Computed values

Formula, Space group, Case, Functional, Result, measured
anatase hafnium dioxide, -, -, DFT-PBEsol, Voigt–Reuss–Hill shear modulus 49.29 GPa; modulus of elasticity (Hill average) 136.5 GPa; elastic constant C11 380.2 GPa; elastic constant C12 107.2 GPa; elastic constant C13 148.7 GPa, "HfO2 (P21/c): shear modulus 109.2 GPa (powder, sonic resonance at room temperature); HfO2 (phase not stated): Young's modulus 220 GPa"
HgP6Sn3Zn2, "P-4m2, no. 115", -, PET-MAD-S 1.6 (machine-learned potential), Voigt–Reuss–Hill shear modulus 35.53 GPa; modulus of elasticity (Hill average) 90.31 GPa; elastic constant C11 118.4 GPa; elastic constant C12 28.46 GPa; elastic constant C13 49.95 GPa; elastic constant C33 97.68 GPa, -
N3Sc2Y, "C2/m, no. 12", -, DFT-PBE, Voigt–Reuss–Hill shear modulus 136.5 GPa; modulus of elasticity (Hill average) 327.4 GPa, -
HgSeTeZn, "R3m, no. 160", -, SevenNet-l3i5+D3(BJ) (machine-learned potential), Voigt–Reuss–Hill shear modulus 13.71 GPa; modulus of elasticity (Hill average) 37.56 GPa; elastic constant C11 71.35 GPa; elastic constant C12 39.30 GPa; elastic constant C13 32.50 GPa; elastic constant C33 81.38 GPa, -
Al2As3Ga2Sb, "R3m, no. 160", -, GFN1-xTB (tight binding), Voigt–Reuss–Hill shear modulus 25.76 GPa; modulus of elasticity (Hill average) 67.59 GPa; elastic constant C11 99.71 GPa; elastic constant C12 42.93 GPa; elastic constant C13 36.37 GPa; elastic constant C33 107.9 GPa, -
Ge2Si2Ti3W, "Pm, no. 6", -, PET-OMat-S (machine-learned potential), Voigt–Reuss–Hill shear modulus 57.22 GPa; modulus of elasticity (Hill average) 151.7 GPa; isotropic Poisson ratio (VRH) 0.326; aggregate compressional wave velocity VP 5.593 km/s; transverse sound velocity vt of the polycrystalline aggregate 2.845 km/s; Debye temperature derived from elastic moduli 380.5 K, -
Ba2Sb, "I4/mmm, no. 139", -, PET-OMAD-S (machine-learned potential), Voigt–Reuss–Hill shear modulus 14.50 GPa; modulus of elasticity (Hill average) 36.34 GPa; elastic constant C11 40.33 GPa; elastic constant C12 11.10 GPa; elastic constant C13 15.81 GPa; elastic constant C33 60.23 GPa, -
TiNbB2, P4/mmm, on the lattice of TiNbC2, PET-MAD-S 1.6 (machine-learned potential), Voigt–Reuss–Hill shear modulus 169.8 GPa; modulus of elasticity (Hill average) 418.4 GPa; elastic constant C11 483.7 GPa; elastic constant C12 200.2 GPa; elastic constant C13 100.3 GPa; elastic constant C33 574.7 GPa, -
AsGePd2Sr, "I4mm, no. 107", -, PET-MAD-S 1.6 (machine-learned potential), Voigt–Reuss–Hill shear modulus 33.17 GPa; modulus of elasticity (Hill average) 87.49 GPa; elastic constant C11 131.8 GPa; elastic constant C12 33.52 GPa; elastic constant C13 69.63 GPa; elastic constant C33 121.1 GPa, -
HfLu2O7Si, "Cm, no. 8", -, SevenNet-0 (machine-learned potential), Voigt–Reuss–Hill shear modulus 45.92 GPa; modulus of elasticity (Hill average) 122.2 GPa; isotropic Poisson ratio (VRH) 0.330; aggregate compressional wave velocity VP 5.044 km/s; transverse sound velocity vt of the polycrystalline aggregate 2.541 km/s; Debye temperature derived from elastic moduli 350.4 K, -
Li2Zn, "P6/mmm, no. 191", -, PET-OMat-S (machine-learned potential), Voigt–Reuss–Hill shear modulus 17.20 GPa; modulus of elasticity (Hill average) 42.85 GPa; elastic constant C11 52.16 GPa; elastic constant C12 17.57 GPa; elastic constant C13 8.39 GPa; elastic constant C33 82.23 GPa, -
CdMgO4Zn2, "P3m1, no. 156", -, MACE-MPA-0 (machine-learned potential), Voigt–Reuss–Hill shear modulus 32.41 GPa; modulus of elasticity (Hill average) 88.55 GPa; elastic constant C11 152.6 GPa; elastic constant C12 85.06 GPa; elastic constant C13 84.14 GPa; elastic constant C33 182.0 GPa, -